Calculated properties

crystal; space group; system; measured; method; remark; computed smallest direct gap [eV]
wurtzite AlP; -; -; AlP (F-43m): smallest direct gap = 3.6 eV (298 K, at zone centre); DFT-LDA; -; 2.370
Cd3HgS4; P3m1; -; -; r2SCAN meta-GGA; -; 0.938
HfZrO4; Pmmn; +4.5% shear strain between [100] and [001]; -; HSE06@PBE; -; 6.298
zircon-type LaPO₄; -; -; LaPO4 (P21/c): band gap = 8.7 eV; PBE0+D3(BJ)-ATM; -; 7.961
YLaNa₂O₄; C2/m, no. 12; under uniaxial strain of -1% in the [100] direction; -; DFT (PBEsol); -; 4.084
AlN; F-43m; +0.75% uniaxial strain along [111]; AlN (F-43m): smallest direct gap = 5.93 eV (film, spectroscopic ellipsometry); B3PW91; -; 5.824
AlInO₃; Imma, no. 74; -; -; HSE06@PBE; -; 3.557
HfLi₅P₃; C2/c, no. 15; biaxially strained by -2.4% in the (001) plane; -; PBE0@PBE; -; 2.664
HfSiC2; P3m1; +1% uniaxial strain along [0001]; -; HSE06@PBE; -; 1.968
MgNa₄Te₂Cl₂; I4/mmm, no. 139; -; -; HSE06@PBE; -; 2.111
VInO₄; I4₁/a, no. 88; in the YVO₄ lattice; -; PBEsol+U; -; 1.788
AlGaN₂; Cm, no. 8; -; -; DFT (PBEsol); -; 2.659
2H-MoTe2; P63/mmc; +4.5% biaxial strain in the (0001) plane; unstrained MoTe2 (P63/mmc): smallest direct gap = 1.06 eV (spectroscopic ellipsometry); HSE06@PBE; -; 1.184
SnCSi₂O₈; C2, no. 5; at p = 2 GPa; -; PBE0@PBE; -; 5.542
wurtzite ZnO; P63mc; -; band gap = 3.2 eV (300 K); GLLB-SC; -; 2.322
SrSe; Fm3̄m, no. 225; in the CaSe lattice; unstrained SrSe (phase not stated): smallest direct gap = 4.47 eV (2 K, at X); DFT (PBE); -; 2.483
HfSSe; P3m1; -; -; HSE06@PBE; -; 2.540
SiPCl; P1, no. 1; under uniaxial strain of -0.8% in the [001] direction; -; PBE+D3(BJ); doubtful: it relaxed to a cell whose proportions differ from the given one's by over 8%; 0.763
W2Mo2S5Se3; -; sheet, +2.4% uniaxial strain in its plane, at right angles to a shortest lattice vector; -; MS2; -; 1.549
ZrHfS₄; -; sheet, in-plane strain: +0.75%, biaxial; -; DFT (PBEsol); -; 1.179
Na2PdC2; P-3m1; -; smallest direct gap = 2.09 eV (powder, diffuse reflectance); rSCAN; -; 1.065
AlGaAsSb; Cm, no. 8; -; -; DFT (PBE); -; 0.332
LiSbO₂; C2/c, no. 15; -; -; HSE06@PBE; -; 3.041
PbCs₂O₃; Cmcm, no. 63; (001) biaxial strain, ε∥ = +3%, ε⊥ = 0; -; HSE06@PBE; -; 2.771
cubic ZrOS; -; biaxially strained by +1.5% in the (001) plane; -; DFT (PBEsol); -; 2.884
GaB₂N₂P; P3m1, no. 156; in the AlB₂N₂P lattice; -; PBE0; -; 3.028
4H-SnS2; P63mc; -; SnS2 (P-3m1): smallest direct gap = 2.88 eV (optical measurement); HSE06@PBE; -; 2.208
CuAu-type GaInP₂; -; -; Ga0.5In0.5P (alloy, F-43m): band gap = 1.9 eV (298 K, direct, random alloy (disordered Ga/In)); PBE+D3(BJ); -; 0.954
Ga₆AlScO₁₂; P1, no. 1; biaxially strained by -0.75% in the (001) plane; -; HSE06 hybrid DFT; -; 4.529
delafossite AlCuO₂; R3̄m, no. 166; -; -; GW (G₀W₀@PBE); -; 3.544
SnSSe; P3m1, no. 156; under uniaxial strain of +2.4% in the [11̄00] direction; -; PBE0@PBE; -; 2.227
SnBaO₂; P4mm, no. 99; (001) biaxial strain, ε∥ = -2.25%, ε⊥ = 0; -; DFT (PBEsol); -; 1.444